First-principles data

| crystal | space group | system | lab value | theory | remark | result |
|---|---|---|---|---|---|---|
| Cs2CoPdF6 | Fm-3m | - | - | r²SCAN+U | - | largest site-resolved magnetic moment 2.61 μB; μ_0M_s 0.07 T; energy of the lowest non-ferromagnetic order relative to the ferromagnetic state -123 meV per magnetic atom |
| Lu2Sc3O7 | C2/m | - | - | PBE | - | theoretical density 7.01 g cm⁻³; decomposition energy ΔEd (compound minus competing phases) 45 meV atom⁻¹; cohesive energy Ec 6.94 eV/atom; D(EF) 0.11 per eV per atom |
| AgAsSe2 | P21/c | - | AgAsSe2 (rocksalt (B1), Fm-3m): band gap = 0.9 eV | HSE06 | - | computed smallest direct band-gap energy Eg,dir 0.82 eV |
| Mn(OH)3 | Cc | - | - | r²SCAN+rVV10 | - | largest site-resolved magnetic moment 3.34 μB; μ_0M_s 0.91 T; energy of the lowest non-ferromagnetic order relative to the ferromagnetic state 4 meV per magnetic atom |
| YbBe2P2 | P-3m1 | treated as non-magnetic | - | r²SCAN | - | volume per atom 15.5 Å³/atom |
| BaCu2O2 | I41/amd | - | - | r²SCAN | - | bulk modulus B 76 GPa |
| Tl2PdBr4 | P4/mmm | - | - | HSE06 | - | computed smallest direct band-gap energy Eg,dir 2.04 eV |
| CuHgF4 | I4/mcm | - | - | r²SCAN | - | volume per atom 12.9 Å³/atom |
| CrF3 | R-3c | - | - | PBE | - | volume per atom 12.6 Å³/atom |
| monoclinic Li2CO3 | - | - | optical gap = 7.5 eV (roughly, between 7.1 and 7.6 eV by the onset's assumed shape, at 295 K, by reflection electron energy loss spectroscopy) | HSE06 | - | computed smallest direct band-gap energy Eg,dir 7.33 eV |
| Tl4SnTe3 | R-3m | - | - | r²SCAN+rVV10 | - | shear modulus G 12 GPa; Young's modulus 30 GPa |
| Dy2GeI2 | P-3m1 | - | - | r²SCAN+rVV10 | - | shear modulus G 17 GPa; Young's modulus 43 GPa |
| CaB2O3F2 | P31m | - | - | PBE | - | net spin moment 0.00 μB/atom |
| NaH2P3O6F6 | C2/c | - | - | evGW0 | - | computed Eg 11.10 eV |
| RbMn3O6 | C2/m | - | - | r²SCAN+U | - | computed smallest direct band-gap energy Eg,dir 1.39 eV |
| CoBeSi | Imm2 | - | - | r²SCAN | - | volume per atom 9.7 Å³/atom |
| B1 NaI | - | - | band gap = 5.89 eV | G0W0 with spin-orbit coupling | - | computed Eg 5.90 eV |
| Y5CAs3 | R3m | treated as non-magnetic | - | r²SCAN | - | volume per atom 24.4 Å³/atom |
| Cs2BaO4 | I-42d | - | - | PET-MAD, harmonic (on a structure that the potential relaxed and DFT didn't) | - | wavenumber of the lowest-lying q = 0 optical phonon computed with an ML potential (negative for an unstable mode) 24 1/cm; maximum phonon frequency at Γ from a machine-learned interatomic potential (no NAC) 858 1/cm; MLIP-predicted frequency of the softest cell-doubling mode (negative for an unstable mode) -27 1/cm; imaginary soft-mode frequency from an ML potential (most negative value, 0 if none) -27 1/cm; MLIP maximum phonon frequency 859 1/cm |
| Ac2NiCoO6 | R-3 | - | - | r²SCAN+U | - | theoretical density 9.26 g cm⁻³; decomposition energy ΔEd (compound minus competing phases) -11 meV atom⁻¹ |
| VSb2O6(OH) | P-1 | - | - | r²SCAN+U | - | bulk modulus B 134 GPa |
| NiSeO4·H2O | C2/c | - | - | r²SCAN+U+rVV10 | - | net spin moment 0.00 μB/atom |
| CsRbTe2 | Pmc21 | - | - | r²SCAN+rVV10 | - | net spin moment 0.00 μB/atom |
| Rb4LiFe2O8 | Pmn21 | - | - | r²SCAN+U | the magnetic order is undecided | net spin moment 0.33 μB/atom |